Benchmark for HoHP4O12 (P21/c)

Volume
- calculated, DFT (r2SCAN): 12.71 Å³/atom
- experiment: 12.64 Å³/atom (296 K, diffraction)